According to HSE06, KSbBr6 in P42/m has a theoretical minimum direct band gap of 2.09 eV, a theoretical band-gap energy (incl. SOC) of 2.02 eV and a theoretical E_g^dir (with SOC) of 2.02 eV.

According to HSE06, trigonal CaVSbO₆ in P3̄1c has a theoretical minimum direct band gap of 3.24 eV, a theoretical band-gap energy (incl. SOC) of 3.18 eV and a theoretical E_g^dir (with SOC) of 3.23 eV.

At the HSE06 level, C14H28N2O8 in P-1 shows a theoretical minimum direct band gap of 6.59 eV and a theoretical band-gap energy (incl. SOC) of 6.54 eV.

At the r²SCAN level, monoclinic Na₃Sc₂SbSe₆ in C2/m shows a theoretical minimum direct band gap of 2.15 eV and a theoretical band-gap energy (incl. SOC) of 1.88 eV.

According to HSE06, C8H8BrClO in P21/c has a theoretical minimum direct band gap of 4.40 eV and a theoretical band-gap energy (incl. SOC) of 4.40 eV.

According to HSE06, orthorhombic Ce₃ZnS₆ in Cmc2₁ has a theoretical minimum direct band gap of 1.36 eV.

According to HSE06, trigonal FeGaTeO₆ in P3̄1c has a theoretical minimum direct band gap of 3.48 eV and a theoretical band-gap energy (incl. SOC) of 3.47 eV.

At the HSE06 level, SnTc2F8 in C2/m shows a theoretical minimum direct band gap of 3.15 eV.

At the HSE06 level, monoclinic Li₂Sr₂UTe₅ in C2/m shows a theoretical minimum direct band gap of 1.73 eV.

According to HSE06, triclinic RbSO₄F in P1̄ has a theoretical minimum direct band gap of 5.22 eV and a theoretical band-gap energy (incl. SOC) of 5.22 eV.

According to HSE06, monoclinic MgBe₂S₃ in Cc has a theoretical minimum direct band gap of 4.39 eV and a theoretical band-gap energy (incl. SOC) of 4.09 eV.

According to HSE06, monoclinic C₁₄H₁₀FNO₂ in P2₁ has a theoretical minimum direct band gap of 3.82 eV and a theoretical band-gap energy (incl. SOC) of 3.48 eV.

According to HSE06, tetragonal CuZn₂AlSe₄ in I4̄2m has a theoretical minimum direct band gap of 2.24 eV and a theoretical band-gap energy (incl. SOC) of 2.21 eV.

At the HSE06 level, monoclinic RbTl₂PaCl₈ in P2/m shows a theoretical minimum direct band gap of 2.43 eV, a theoretical band-gap energy (incl. SOC) of 2.28 eV and a theoretical E_g^dir (with SOC) of 2.30 eV.

According to HSE06, monoclinic CaCrNpO₆ in C2/c has a theoretical minimum direct band gap of 2.55 eV.

At the r²SCAN+U level, tetragonal AgCoAsO₄ in I4̄ shows a theoretical minimum direct band gap of 2.01 eV.

At the HSE06 level, orthorhombic Cs₃CrF₇ in Pbam shows a theoretical minimum direct band gap of 2.60 eV.

According to HSE06, rhombohedral Sr₃CoScO₆ in R3̄c has a theoretical minimum direct band gap of 4.62 eV and a theoretical band-gap energy (incl. SOC) of 4.59 eV.

At the HSE06 level, Cs2NaLuBi2 in Ibam shows a theoretical minimum direct band gap of 1.74 eV, a theoretical band-gap energy (incl. SOC) of 1.13 eV and a theoretical E_g^dir (with SOC) of 1.42 eV.

At the GW (G₀W₀@r²SCAN) level, 3R-molybdenum sulfide selenide in R3m shows a theoretical minimum direct band gap of 1.96 eV, a QP weight at the VBM of 0.74, a quasiparticle renormalization factor Z at the CBM of 0.76, a theoretical band-gap energy (incl. SOC) of 1.25 eV and a theoretical E_g^dir (with SOC) of 1.87 eV. In the lab, MoSeS (P3m1) shows an optical gap of 1.78 eV (film, 1 layer, 0 K, photoluminescence of the neutral exciton).

At the HSE06 level, monoclinic Tl₂CeBr₂Cl₄ in C2/m shows a theoretical minimum direct band gap of 2.57 eV, a theoretical band-gap energy (incl. SOC) of 2.38 eV and a theoretical E_g^dir (with SOC) of 2.41 eV.

According to HSE06, monoclinic Li₄US₄ in C2/m has a theoretical minimum direct band gap of 2.57 eV.

At the HSE06 level, LiSrAlSb2 in P3m1 shows a theoretical minimum direct band gap of 0.44 eV, a theoretical band-gap energy (incl. SOC) of 0.22 eV and a theoretical E_g^dir (with SOC) of 0.22 eV.

According to HSE06, trigonal CsCrGe₂Cl₈ in P3̄ has a theoretical minimum direct band gap of 3.26 eV.

According to HSE06, AlAmO3 in I4/mcm has a theoretical minimum direct band gap of 2.94 eV.

According to HSE06, orthorhombic Na₂HPO₃·5H₂O in Pmn2₁ has a theoretical minimum direct band gap of 7.23 eV and a theoretical band-gap energy (incl. SOC) of 7.18 eV.

At the HSE06 level, trigonal SrCa(SO₄)₂ in P3̄m1 shows a theoretical minimum direct band gap of 7.15 eV and a theoretical band-gap energy (incl. SOC) of 7.15 eV.

At the HSE06 level, tetragonal FePa₆Cl₁₅ in I4/mmm shows a theoretical minimum direct band gap of 1.19 eV.

At the r²SCAN level, monoclinic K₂BaPbF₈ in P2/m shows a theoretical minimum direct band gap of 2.70 eV and a theoretical band-gap energy (incl. SOC) of 2.71 eV.

According to HSE06, Na2TlCl3 in Pmc21 has a theoretical minimum direct band gap of 4.55 eV, a theoretical band-gap energy (incl. SOC) of 3.81 eV and a theoretical E_g^dir (with SOC) of 4.24 eV.

According to HSE06, BaCl4 in P-1 has a theoretical minimum direct band gap of 4.00 eV and a theoretical band-gap energy (incl. SOC) of 3.94 eV.

According to HSE06, PbNpBr6 in C2/m has a theoretical minimum direct band gap of 2.49 eV.